Hf2MnRh (space group Fm-3m), (110) surface, 6.7 Å film by DFT (PBEsol) -> total magnetic moment per atom 0.35 Bohr magnetons per atom
MnCo3 (space group R-3m) by DFT (r2SCAN) (remark: doubtful: the result may owe much to the strain of another method's geometry) -> total magnetic moment per atom 2.06 Bohr magnetons per atom; vs experiment: Co0.75Mn0.25 (alloy, Fm-3m): saturation moment per atom = 0.5 μB (magnetisation)